Simulation summary

According to DFT (r2SCAN), ThGeTe (I4/mmm) has a formation energy from the elements of -1.13 eV/atom.
According to DFT (r2SCAN), rhombohedral SnAgNa2 (R3m) has a formation energy from the elements of -0.16 eV/atom.
According to DFT (r2SCAN), hexagonal BeZrSi (P63/mmc) has a formation energy from the elements of -0.79 eV/atom.
According to r2SCAN+rVV10, rhombohedral In2CaTe4 (R-3m) has a formation energy from the elements of -0.81 eV/atom.
According to DFT (r2SCAN), rhombohedral TlAs (R-3m) has a formation energy from the elements of 0.03 eV/atom.
According to DFT (r2SCAN), cubic InAuCa2 (Fm-3m) has a formation energy from the elements of -0.64 eV/atom.
At the r2SCAN+rVV10 level, RbCuSe (P4/nmm) shows a formation energy from the elements of -0.69 eV/atom.
According to r2SCAN+rVV10, monoclinic KSbH2 (C2) has a formation energy from the elements of -0.17 eV/atom.
At the DFT (r2SCAN) level, tetragonal Pb5Li8 (I4/mmm) shows a formation energy from the elements of -0.35 eV/atom.
At the r2SCAN+rVV10 level, orthorhombic VMgAgO4 (Pnma) shows a formation energy from the elements of -2.26 eV/atom.
According to DFT (r2SCAN), NaSrCu2P2 (Pnnm) has a formation energy from the elements of -0.68 eV/atom.
According to DFT-PBEsol, tetragonal SnAl3Ba (I4mm) has a formation energy from the elements of -0.29 eV/atom.
According to DFT (r2SCAN), LiAlOS (P4/nmm) has a formation energy from the elements of -2.07 eV/atom.
At the r2SCAN+rVV10 level, hafnium tin carbide MAX phase shows a formation energy from the elements of -0.87 eV/atom.
According to rev-vdW-DF2, orthorhombic bismuth thiobromide (Pnma) has a formation energy from the elements of -0.56 eV/atom. In experiments on it, the formation enthalpy is -168 kJ/mol (give or take 0.02, at 298 K, from decomposition pressures).
According to DFT (r2SCAN), ScNi (Cmcm) has a formation energy from the elements of -0.44 eV/atom. In experiments on ScNi (Pm-3m), the formation enthalpy is -89.3 kJ/mol (give or take 0.024, by direct synthesis calorimetry).
At the r2SCAN+rVV10 level, Ca(SCN)2 (Immm) shows a formation energy from the elements of -0.47 eV/atom.
At the DFT (r2SCAN) level, Mo2TcAl2Si4 (C222) shows a formation energy from the elements of -0.50 eV/atom.
According to DFT-PBE, rhombohedral ZrHCl (R-3m) has a formation energy from the elements of -1.10 eV/atom.
According to r2SCAN+rVV10, PrPd2Hg4Tl3 (I4/mmm) has a formation energy from the elements of -0.29 eV/atom.
According to DFT (r2SCAN), hexagonal WTiB4 (P6/mmm) has a formation energy from the elements of -0.62 eV/atom.
At the optB86b-vdW level, orthorhombic strontium dihydroxide (Pnma) shows a formation energy from the elements of -1.94 eV/atom. As measured, it has a formation enthalpy of -228.7 kcal/mol (298 K).
At the DFT (r2SCAN) level, monoclinic AlBiSrO4 (Cm) shows a formation energy from the elements of -2.52 eV/atom.
At the DFT (r2SCAN) level, monoclinic CuLiO2 (C2/m) shows a formation energy from the elements of -1.25 eV/atom.
According to r2SCAN+rVV10, beta-AgI3O8 has a formation energy from the elements of -0.32 eV/atom.
At the optB88-vdW level, monoclinic GeBrCl (Pc) shows a formation energy from the elements of -0.78 eV/atom.
At the DFT (r2SCAN) level, K2BeTiO4 (P21) shows a formation energy from the elements of -2.69 eV/atom.
At the r2SCAN+rVV10 level, beta-BiCsS2 (P21/c) shows a formation energy from the elements of -0.91 eV/atom.
At the optB86b-vdW level, rhombohedral Ge2TeI2 (R-3m) shows a formation energy from the elements of -0.23 eV/atom.
According to DFT (r2SCAN), orthorhombic VSrRbO4 (Cmcm) has a formation energy from the elements of -2.82 eV/atom.
At the hybrid DFT (HSE06) level, monoclinic PtAg2O3 (C2/m) shows a formation energy from the elements of -0.22 eV/atom.
According to DFT (r2SCAN), cubic SnHg3Rh4 (Im-3m) has a formation energy from the elements of -0.06 eV/atom.